* Mg2Pt (space group I4/mcm, no. 140): r2SCAN density 7.190 g/cm³, mean distance to the nearest neighbour 2.707 Å, lattice constant a 6.315 Å, lattice constant c 5.645 Å, mean distance from the Pt site to its 10 nearest neighbours 2.730 Å; vs expt.: a = 6.334, c = 5.621 Å (cell quoted from ICSD entry 245120)
* ordered SrRu2Si1.5Ge0.5 (space group Amm2, no. 38), at 7.5 gigapascals: r2SCAN volume 17.2 Å³ per atom
* herzenbergite (SSn): HSE06 longest distance from Sn to its first shell of neighbours 2.645 Å
* As2CaMgRb2 (space group P-4m2, no. 115): AM05+SOC volume 31.5 Å³ per atom
* Cd3FI2P (space group Pm, no. 6): r2SCAN (remark: doubtful: this method may have relaxed the cell to another structure than the given one) mean electronic relative permittivity 5.043
* ordered Sc0.25Ga0.5Al0.25N (space group P-4m2, no. 115): r2SCAN calculated band gap 2.68 eV
* CoIn (space group Pm-3m, no. 221): WC density of states within about 0.2 eV of the Fermi level 0.690 states/eV per atom, mean Fermi velocity 3.970 10⁵ m/s, spin polarisation near the Fermi level 22.28 %, largest spin moment on one atom 0.495 μB
* AgAu2TeSe3I (space group Cm), +3% uniaxial strain along [001], other dimensions held: PET-OMAD-S (machine-learned potential) (remark: without LO-TO splitting) highest zone-center phonon 210 cm⁻¹
* ordered Cs0.5Rb0.5Br (space group P4/mmm, no. 123): HSE06 calculated smallest direct gap 5.506 eV
* Hf2N2S (space group P-3m1, no. 164): r2SCAN formation energy -2.06 eV per atom
* Ni3Sn4 (space group C2/m), at 10 GPa: r2SCAN lattice constant a 11.87 Å, lattice constant b 3.959 Å, lattice constant c 5.094 Å, density 9.378 g/cm³, mean distance to the nearest neighbour 2.525 Å, shortest distance from Ni to its first shell of neighbours 2.476 Å; vs expt.: Ni3Sn4 (C2/m): a = 12.214, b = 4.06, c = 5.219 Å (diffraction, on the paper's own axes); Ni3Sn4 (C2/m) at ambient pressure: density = 8.64 g/cm³
* 4H(a)-Se2Ta: r2SCAN+D3(BJ) density of states within about 0.4 eV of the Fermi level 0.634 states/eV per atom
* AlCu2Mo (space group P2/m, no. 10): r2SCAN mean distance from the Mo site to its 12 nearest neighbours 2.680 Å
* PbS2Sn (space group P21/m, no. 11): LDA (remark: doubtful: it includes the strain energy of another functional's geometry) formation energy -0.56 eV per atom
* ordered In0.375Ga0.625As (space group P3m1, no. 156): PBEsol (remark: without LO-TO splitting) highest zone-center phonon 260 cm⁻¹
* Nb2RhV (space group P4/mmm, no. 123), +1.5% (001) biaxial strain: SG4 lowest optical phonon at the zone centre (negative if imaginary) 124.3 cm⁻¹
* ordered In0.5Ga0.5Sb0.5P0.5 (space group P4/nmm, no. 129): PET-MAD-S 1.6 (machine-learned potential) volume 22.4 Å³ per atom
* TeZr (space group Fm-3m, no. 225): LDA volume 23.7 Å³ per atom; vs expt.: TeZr (P-6m2): volume = 23.63 Å³/atom (diffraction)
* MgS (space group F-43m, no. 216): GW (G₀W₀@PBE) calculated band gap 5.14 eV
* ordered Ba0.5Sr0.25Ca0.25S (space group Cmmm, no. 65): PET-OMat-S (machine-learned potential) volume 30.0 Å³ per atom
* LaMgNi4 (space group F-43m, no. 216): r2SCAN formation energy -0.24 eV per atom
* HfSnS4 (space group I-4): HSE06 calculated band gap 2.53 eV
* Ti3TeO5 (space group P31m): SCAN+rVV10 formation energy -2.83 eV per atom
* Cd3LuY2 (space group P-3m1, no. 164): LDA (remark: doubtful: it includes the strain energy of another functional's geometry) energy of mixing from YCd and LuCd in the Pm-3m structure -0.115 meV/atom
* CInMoTa (space group P-6m2, no. 187): PET-MAD-S 1.6 (machine-learned potential) lowest optical phonon at the zone centre (negative if imaginary) 49.48 cm⁻¹
* Cd3STe2 (space group P-3m1, no. 164), using the Ca3STe2 cell parameters: r2SCAN mean distance to the nearest neighbour 3.047 Å, mean distance from the Cd site to its 6 nearest neighbours 3.079 Å
* 2H delafossite AlCuO2, under biaxial strain of +2% in the (11-20) plane, other dimensions fixed: r2SCAN calculated band gap 2.00 eV
* MnIn (space group P6/mmm): AM05 volume 18.9 Å³ per atom
* PtSSe3Ti (space group Pm, no. 6): optB88-vdW formation energy -0.82 eV per atom
* As2EuMg2 (space group P-3m1, no. 164): r2SCAN lowest optical phonon at the zone centre (negative if imaginary) 99.53 cm⁻¹
* rock-salt CNb (space group Fm-3m, no. 225): optB88-vdW (remark: without LO-TO splitting) highest zone-center phonon 508 cm⁻¹; vs expt.: zone-centre TO phonon = 17 THz (zone-centre optical mode, TO and LO not distinguished)
* Mg4CdTe5 (space group I-4m2): PET-OMAD-S (machine-learned potential) shear modulus (Hill average) 10.06 GPa, Young's modulus (Hill average) 27.79 GPa, elastic constant C11 56.44 GPa, elastic constant C12 26.96 GPa, elastic constant C13 35.30 GPa, elastic constant C33 45.27 GPa